Formula & Space group & System & Functional & Remark & Result & measured \\
\hline
HfO2 & - & (001) film, about 8 Å thick, with Si for the outermost Hf & HSE06@PBE & - & computed direct gap E_g,dir 5.344 eV & - \\
manganite (HMnO2) & - & - & r²SCAN+rVV10 & - & max. atomic spin moment m_s 3.204 μB & - \\
(11-20) hexagonal WC surface & - & film thickness 8.8 Å & SevenNet-l3i5 (machine-learned potential) & - & E_surf 4.94 J m⁻² & WC (P-6m2): mean surface energy 2.8 J/m² \\
Zn3SSe2 & P3m1, No. 156 & As-for-S substitution (As_S), 1 out of 4 & DFT-LDA & doubtful & net spin magnetization integrated over the cell 0.193 μB; max. atomic spin moment m_s 0.059 μB & - \\
W2S3Se & Pmn21, No. 31 & neutral W vacancy defect (Vac_W) (next to 3 S and 3 Se), 24-atom supercell, referenced to the pure elements & PBE+D3(BJ) & - & ΔE_f 5.24 eV & - \\
NbW2Mo2 & Fmmm, No. 69 & - & MACE-MPA-0 (machine-learned potential) & without LO-TO splitting & top zone-centre optical mode 237 cm-1 & - \\
Sb6S2Se3Te4 & P1, No. 1 & I-for-Te substitution (I_Te) (site 4 of 4), 1 out of 8 & PBE+D3(BJ) & - & unit-cell edge length a 4.124 Å; b-axis lattice constant 9.937 Å; unit-cell parameter c 10.82 Å; avg. dopant–NN distance (6 neighbors) 3.207 Å; per-atom volume change ΔV/V_0 1.179 % & - \\
SnF4 & I4/mmm, No. 139 & freestanding sheet, 1L & HSE06@PBE & - & computed energy gap 6.47 eV & - \\
Sr2TiSnO6 & I4/m, No. 87 & - & DFT (PBE) & - & unit-cell edge length a 5.655 Å; unit-cell parameter c 8.117 Å; crystal density 5.601 g/cc; nearest-neighbor distance averaged over all atoms 2.117 Å; minimum distance between any two atoms 1.977 Å & - \\
CsSeO4 & I41/amd, No. 141 & - & DFT (r2SCAN) & - & cell volume per atom 20.1 Å^3/atom & - \\
LaFeO3 & Pm-3m, No. 221 & - & DFT (r2SCAN) & doubtful & cell volume per atom 11.7 Å^3/atom & LaFeO3 (Pnma): volume 12.14 Å³/atom (275 K, diffraction) \\
NaLiSrGeS4 & I-4 & - & DFT-LDA & - & computed energy gap 2.24 eV & - \\
(10-10) Cr3NiSb4 surface & P-3m1, No. 164 & film thickness 3.4 Å & DFT (PBEsol) & - & DOS within ~0.2 eV of E_F 0.680 states/eV per atom; degree of spin polarisation around E_F -18.81 %; max. atomic spin moment m_s 3.126 μB & - \\
TaMoN2 & P-3m1 & (10-10) surface, 5.0 Å film & DFT (PBE) & doubtful: it includes the strain energy of another functional's geometry & E_surf 1.90 J m⁻² & - \\
PbSn2O3 & Pmmn, No. 59 & freestanding sheet, 1L & HSE06@PBE & - & computed energy gap 3.48 eV & - \\
TaNI & P3m1, No. 156 & freestanding sheet, 1L & PBE+D3(BJ) & - & nearest-neighbor distance averaged over all atoms 2.362 Å; thickness d from the bottommost to the topmost atom 8.440 Å; unit-cell edge length a 3.335 Å & - \\